First-principles data

| formula | space group | system | method | average volume per atom [Å3/atom] | observed |
|---|---|---|---|---|---|
| MgZr2Ti | P4/mmm | - | r2SCAN | 21.6 | - |
| InAl4P4Sb | R3m | -3% uniaxial strain along [11-20] | r2SCAN | 22.8 | - |
| SrMgTl2 | Fm-3m | - | r2SCAN | 28.3 | - |
| KCuTe | P63/mmc | - | LDA | 26.5 | volume 28.57 Å³/atom (diffraction) |